{"compound": "CeLi₂In", "space_group": "#123", "method": "PET-OMat-S (machine-learned potential)", "remark": "doubtful: it relaxed to a cell whose proportions differ from the given one's by over 8%", "volume [Å³/atom]": 22}
{"compound": "SeO₃ (selenium trioxide)", "space_group": "#63", "system": "external pressure of 4 GPa", "observed": "SeO3 (P-421c) at ambient pressure: volume = 15.32 Å³/atom (diffraction)", "method": "DFT (LDA)", "remark": "doubtful: it relaxed to a cell whose proportions differ from the given one's by over 8%", "volume [Å³/atom]": 14}
{"compound": "BaAg2IrF8", "space_group": "P2/m", "method": "optPBE-vdW", "density of states within about 0.4 eV of the Fermi level [states/eV per atom]": 0.505, "spin polarisation near the Fermi level [%]": -33.44, "largest spin moment on one atom [μB]": 0.581}
{"compound": "GeTeF₆", "space_group": "#148", "method": "DFT-PBEsol", "volume [Å³/atom]": 20}
{"compound": "Nb₇Ni", "space_group": "#229", "method": "WC", "volume [Å³/atom]": 17}
{"compound": "CsSb (cesium monoantimonide)", "space_group": "#14", "observed": "CsSb (P212121): band gap = 0.8 eV", "method": "DFT-PBEsol", "calculated band gap [eV]": 0.5}
{"compound": "C7H8O2S", "space_group": "P-1", "method": "r2SCAN+D3(BJ)", "remark": "doubtful", "hole mass (harmonic mean over directions) [m_e]": 3.768}
{"compound": "Cr₂BiTe₆", "space_group": "#162", "system": "in the ferromagnetic phase", "method": "DFT-r2SCAN", "remark": "doubtful: it includes the strain energy of another functional's geometry", "formation energy [eV/atom]": -0.2}
{"compound": "Na₂HgMnCl₆", "space_group": "#146", "system": "without spin polarization", "method": "DFT-r2SCAN", "lattice constant a [Å]": 6.708, "lattice constant c [Å]": 17.30, "density [g/cm³]": 3.799, "mean distance to the nearest neighbour [Å]": 2.451}
{"compound": "C18H8S4", "space_group": "P21/c", "observed": "volume = 12.03 Å³/atom (296 K, diffraction)", "method": "SevenNet-0+D3(BJ) (machine-learned potential)", "volume [Å³/atom]": 11}
{"compound": "PtCd₃", "space_group": "#139", "method": "PET-OMat-S (machine-learned potential)", "formation energy [eV/atom]": -0.2}
{"compound": "La2CuSn6", "space_group": "Amm2", "method": "DFT-r2SCAN", "formation energy [eV/atom]": -0.5}
{"compound": "alpha-tungsten(VI) oxide", "space_group": "#129", "system": "under +2.25% shear between [001] and [100]", "method": "GAM", "energy relative to the unstrained cell [meV/atom]": 0.926, "shear stress [GPa]": 0.929}
{"compound": "CaAgBr₄", "space_group": "#140", "method": "SevenNet-l3i5 (machine-learned potential)", "volume [Å³/atom]": 30}
{"compound": "ordered In₀.₄Ga₀.₆P₀.₈As₀.₂", "space_group": "#160", "method": "PET-OMAD-S (machine-learned potential)", "bulk modulus [GPa]": 69}
{"compound": "ZnWS₄", "space_group": "#15", "method": "DFT-HSE06", "calculated smallest direct gap [eV]": 0.469}
{"compound": "InBiSe₂", "space_group": "#15", "method": "DFT-PBEsol", "volume [Å³/atom]": 28}
{"compound": "Fe₂CoPdNi₄", "space_group": "#123", "system": "in the Fe₂PtPdNi₄ lattice", "method": "DFT-PBEsol", "magnetic moment [μB/atom]": 1.3}
{"compound": "Pt₁₀GaPb", "space_group": "#47", "method": "r2SCAN+rVV10", "calculated band gap [eV]": 0.0}
{"compound": "FeBi₆O₁₂", "space_group": "#148", "method": "CHGNet 0.3.0 (machine-learned potential)", "lowest optical phonon at the zone centre (negative if imaginary) [cm⁻¹]": 30.16}
{"compound": "CaLaAgS2Se", "space_group": "Cmcm", "method": "DFT-HSE06", "calculated band gap [eV]": 2.6}
{"compound": "ordered Ba₀.₅Ca₀.₅Mg₂Sb₂", "space_group": "#67", "method": "mBEEF", "calculated band gap [eV]": 0.6}
{"compound": "Y₂SiCrO₈", "space_group": "#82", "method": "optB86b-vdW+U", "calculated smallest direct gap [eV]": 1.253}
{"compound": "C₅H₁₃O₃P", "space_group": "#14", "method": "rMS-RPBEl", "calculated smallest direct gap [eV]": 5.696}